Within DFT-PBEsol, In2AlP3 (space group C2/m) (+2.25% biaxial strain in the (001) plane) is found to have a volume of 19 Å³ per atom.
Within MACE-MPA-0+D3(BJ) (machine-learned potential), CS$_{14}$ (space group R$\bar{3}$m, no. 166) (under 1.5 GPa) (remark: doubtful: it relaxed to a cell whose proportions differ from the given one's by over 8%; without LO-TO splitting) is found to have a top optical phonon of 1511 cm⁻¹.
Pd$_{3}$Ta$_{2}$S$_{8}$ (space group P$\bar{3}$m1, no. 164) was studied in LC-ωPBE, where its theoretical smallest direct gap equals 7.027 eV.
Within MACE-MPA-0 (machine-learned potential), AgCu$_{5}$ (space group P$\bar{3}$m1, no. 164) (remark: without LO-TO splitting) is found to have a top optical phonon of 234 cm⁻¹.
Within DFT-r2SCAN, RuIr$_{3}$ (space group Pm$\bar{3}$m, no. 221) is found to have a density of 19.95 g/cm³, a mean distance to the nearest neighbour of 2.712 Å, a lattice constant a of 3.835 Å and a mean distance from the Ru site to its 12 nearest neighbours of 2.712 Å.
Fe$_{2}$Rh$_{3}$Ge (space group P$\bar{3}$m1, no. 164) (in the Fe$_{2}$Co$_{3}$Ge lattice) was studied in DFT-r2SCAN, where its mean distance to the nearest neighbour equals 2.423 Å and its mean distance from the Rh site to its first shell of neighbours equals 2.546 Å.
VMnCoPd (space group Pmmm, no. 47) (in the VMnCoNi lattice) was studied in mBEEF (remark: doubtful), where its net moment equals 0.6 μB per atom.
RuCo5 (space group Cmmm) was studied in PET-OMat-S (machine-learned potential), where its volume equals 11 Å³ per atom.
In$_{4}$PbGe$_{3}$Te$_{4}$ (space group Pm, no. 6) was studied in r2SCAN+D3(BJ), where its energy of formation equals -0.2 eV per atom.
Ga$_{3}$Al$_{3}$Sb$_{2}$PAs$_{3}$ (space group Cm, no. 8) was studied in evGW0@PBEsol, where its theoretical smallest direct gap equals 1.660 eV.
CrIrGa (space group P3m1, no. 156) was studied in DFT-r2SCAN, where its volume equals 14 Å³ per atom.
In the lab, Al4CO4 (Cmc21) shows a formation enthalpy of -2303 kJ/mol (powder, 298.15 K, vapour pressure measurements). Within DFT-PBEsol, Al$_{4}$CO$_{4}$ (space group Cmc2$_{1}$, no. 36) is found to have an energy of formation of -2.3 eV per atom.